DFT results

Hf1 N5 Ti4 [I4/mmm] was studied in DFT (PBEsol), where its D(E) averaged from about 0.2 eV below to about 0.2 eV above EF equals 0.407 states/eV per atom, its Voigt–Reuss–Hill shear modulus equals 188.1 GPa, its Young's modulus E in the Hill approximation equals 463.6 GPa, its second-order elastic constant C11 equals 530.8 GPa, its second-order elastic constant C12 equals 221.5 GPa and its second-order elastic constant C13 equals 126.6 GPa. Experiment gives Ti0.8Hf0.2N (alloy, Fm-3m) a Young's modulus of 447 GPa (film, Berkovich nanoindentation).
The (100) face of Ga1 Hf2 Zn2 [Cmmm] (d_slab = 10.5 Å) was studied in hybrid DFT (HSE06), where its D(E) averaged from about 0.2 eV below to about 0.2 eV above EF equals 0.501 states/eV per atom.
The (010) face of Cr1 Nb5 [Cmmm] (d_slab = 20.0 Å) was studied in HSE12s, where its D(E) averaged from about 0.2 eV below to about 0.2 eV above EF equals 0.985 states/eV per atom.
The (111) face of C1 Hf2 Rh6 [Fm-3m] (d_slab = 13.7 Å) was studied in HSE12, where its D(E) averaged from about 0.2 eV below to about 0.2 eV above EF equals 0.557 states/eV per atom.
A thin film exposing the (110) face of In2 La1 Y3 (~9 Å slab cut parallel to the {10-10} planes of the hexagonal parent structure) was studied in DFT (r2SCAN), where its D(E) averaged from about 0.2 eV below to about 0.2 eV above EF equals 0.764 states/eV per atom.
Within DFT-LDA, Ga3 Mg1 [Pm-3m] is found to have a D(E) averaged from about 0.2 eV below to about 0.2 eV above EF of 0.352 states/eV per atom and an avg. Fermi velocity vF of 12.45 10⁵ m/s.
Within DFT (r2SCAN), MgAgBi [F-43m] is found to have a D(E) averaged from about 0.2 eV below to about 0.2 eV above EF of 0.178 states/eV per atom and an avg. Fermi velocity vF of 8.217 10⁵ m/s.
Ag6Al [C2/m] was studied in DFT (r2SCAN), where its D(E) averaged from about 0.2 eV below to about 0.2 eV above EF equals 0.268 states/eV per atom.
The (101) face of Ag2 In1 Sr2 [P4/mbm] (d_slab = 9.4 Å) was studied in DFT (PBEsol), where its D(E) averaged from about 0.2 eV below to about 0.2 eV above EF equals 0.647 states/eV per atom.
Within WC, the (110) face of half-Heusler DyPtSb (d_slab = 4.6 Å) (remark: doubtful: the cells may be in different spin or electronic states, so their differences needn't come from the stated change) is found to have a D(E) averaged from about 0.2 eV below to about 0.2 eV above EF of 0.298 states/eV per atom, a spin polarization around the Fermi energy of 38.44 % and a maximum local spin moment of 5.103 μB.
Pd1 Rh1 [P-3m1] was studied in r2SCAN+SOC, where its D(E) averaged from about 0.2 eV below to about 0.2 eV above EF equals 1.808 states/eV per atom and its avg. Fermi velocity vF equals 2.668 10⁵ m/s.
The (101) surface of Sc8InS4 [I4/m] (6.9 Å film) was studied in MVS, where its D(E) averaged from about 0.2 eV below to about 0.2 eV above EF equals 0.736 states/eV per atom.
Within r2SCAN+rVV10, the (110) face of Al8 Co3 Cu2 [Cmmm] (d_slab = 6.5 Å) is found to have a D(E) averaged from about 0.2 eV below to about 0.2 eV above EF of 0.533 states/eV per atom.
The (010) face of Ag1 Cu1 La2 [Pmn2_1] (d_slab = 15.0 Å) was studied in hybrid DFT (HSE06), where its D(E) averaged from about 0.2 eV below to about 0.2 eV above EF equals 0.661 states/eV per atom.
The (110) face of Ir1 Yb1 [Pm-3m] (d_slab = 6.9 Å) was studied in DFT (r2SCAN) (remark: doubtful), where its D(E) averaged from about 0.2 eV below to about 0.2 eV above EF equals 4.059 states/eV per atom.
The (100) surface of NbAu [Cmme] (7.2 Å film) was studied in hybrid DFT (HSE06), where its D(E) averaged from about 0.2 eV below to about 0.2 eV above EF equals 0.500 states/eV per atom.